DFT results

Q: What does GGA-PBEsol give for tetragonal Ti$_2$Cu$_3$ [I4/mmm] ((001) in-plane biaxial strain of -1%)?
A: The net moment is 0.15 μB/atom.

Task: estimate the HSE result for orthorhombic Ca$_2$Pt$_2$Zn [Immm].
Answer: volume 21.2 Å³/atom

Measurements on unstrained MgGa (I41/a) find a volume of 19.16 Å³/atom (diffraction).
Q: What does GGA-PBEsol give for monoclinic MgGa [C2/m] (uniaxially strained by +1.6% along [001])?
A: The volume is 19.1 Å³/atom.

Q: What does DFT-LDA give for TaWS2Se2 [P-3m1]?
A: The energy of formation is -0.90 eV/atom.

Q: What does AM05 give for tetragonal MgCuSTe [P4/mmm] (at a pressure of 4.5 GPa)?
A: The density of states within about 0.2 eV of the Fermi level is 0.384 states/eV per atom and the mean Fermi velocity is 5.687 10⁵ m/s.

Task: estimate the AM05 result for tetragonal Cr$_4$BC [I422] ((001) in-plane biaxial strain of -0.8%).
Answer: density of states within about 0.2 eV of the Fermi level 0.841 states/eV per atom

Task: estimate the vdW-DF-C09 result for tetragonal ordered In$_{0.8}$Ga$_{0.2}$As [I$\bar{4}$].
Answer: energy of formation -0.22 eV/atom

Task: estimate the MACE-MPA-0 (machine-learned potential) result for trigonal Ga$_2$Al$_2$NP$_3$ [P3m1] (uniaxially strained by +3% along [0001]).
Answer: volume 18.5 Å³/atom

Task: estimate the GGA-PBEsol result for monoclinic ordered Cd$_{0.5}$Mg$_{0.375}$Zn$_{0.125}$S$_{0.25}$Te$_{0.75}$ [Cm] (shear strain of +3% between the [010] and [100] directions).
Answer: mean electron mass 0.12 m_e

Task: estimate the MACE-MPA-0 (machine-learned potential) result for cubic UGe$_3$ [Pm$\bar{3}$m].
Answer: shear modulus (Hill average) 45.59 GPa, Young's modulus (Hill average) 121.3 GPa, elastic constant C11 166.1 GPa, elastic constant C12 95.96 GPa, elastic constant C44 54.33 GPa and Poisson's ratio (Hill average) 0.331

Q: What does evGW0@r²SCAN give for triclinic Mg$_4$CdHgSe$_6$ [P1]?
A: The computed band gap is 3.00 eV.

Q: What does GGA-PBEsol give for triclinic Zn$_3$SnHg$_2$S$_6$ [P1]?
A: The elastic Debye temperature is 164.7 K.

Task: estimate the HSE result for MgAgAlSe3 [Cm] (-2% uniaxial strain along [010]).
Answer: computed band gap 1.83 eV

Task: estimate the r²SCAN result for pyrite-type GeN2 [Pa-3] (-3% uniaxial strain along [111]).
Answer: mean electron mass 0.52 m_e

Measurements on AlAsO4 (P3121) find a volume of 13.68 Å³/atom (diffraction).
Task: estimate the GGA-PBEsol result for orthorhombic aluminum orthoarsenate [C222$_1$].
Answer: volume 15.5 Å³/atom

Q: What does r²SCAN+D3(BJ) give for C4H21NO6 [P21/m] (at 0.5 GPa)?
A: The density is 1.261 g/cm³, the mean distance to the nearest neighbour is 1.030 Å, the shortest distance from O to its first shell of neighbours is 0.983 Å and the longest distance from O to its first shell of neighbours is 1.030 Å.

Q: What does PBEsol+DMFT give for Fe2CoPd [I4/mmm]?
A: The largest lasting moment of a d shell in the paramagnet is 2.294 μB and the largest instantaneous moment of a d shell is 2.629 μB.

Task: estimate the GGA-PBEsol result for cubic NaIn$_3$ [Pm$\bar{3}$m] (remark: doubtful).
Answer: density of states within about 0.2 eV of the Fermi level 0.540 states/eV per atom and mean Fermi velocity 9.011 10⁵ m/s

Task: estimate the GGA-PBEsol result for rhombohedral Sr$_3$CoPtO$_6$ [R$\bar{3}$c].
Answer: volume 13.3 Å³/atom

Q: What does GGA-PBEsol give for tetragonal AlB$_4$N$_5$ [I$\bar{4}$]?
A: The bulk modulus is 333 GPa.

Q: What does vdW-DF give for trigonal Mg$_3$HfCo$_8$ [P3m1]?
A: The density of states within about 0.4 eV of the Fermi level is 1.157 states/eV per atom, the spin polarisation near the Fermi level is -41.80 % and the largest spin moment on one atom is 1.200 μB.

Task: estimate the PET-OMat-S (machine-learned potential) result for tetragonal La$_2$FeIr$_4$Ga$_3$ [P$\bar{4}$m2] (remark: not the ground state).
Answer: shear modulus (Hill average) 34.44 GPa, Young's modulus (Hill average) 94.96 GPa, elastic constant C11 171.1 GPa, elastic constant C12 97.35 GPa, elastic constant C13 114.6 GPa and elastic constant C33 184.0 GPa

Task: estimate the GGA-PBEsol result for TiPt2Al [P4/mmm] (remark: without LO-TO splitting).
Answer: top optical phonon 345 cm-1

Q: What does OFR2 give for orthorhombic LaRu$_2$Si [Cmcm] (remark: doubtful: it includes the strain energy of another functional's geometry)?
A: The energy of formation is -0.59 eV/atom.